Computed values

With PBE, we obtain for Rb2NaGdF6 (space group Fm-3m) a largest atomic moment of 6.78 μB, a magnetisation of 0.43 T and a lead of parallel spins over the best other order of 0.0 meV per magnetic atom.
Calculations on double perovskite Sr$_2$FeWO$_6$ with PBE yield a largest atomic moment of 3.48 μB, a magnetisation of 0.37 T, a size of the spin polarisation at Fermi level of 100 % and a lead of parallel spins over the best other order of 71 meV per magnetic atom. When it is measured, the ordered moment is 3.86 μB (for Fe, 10 K, neutron powder diffraction).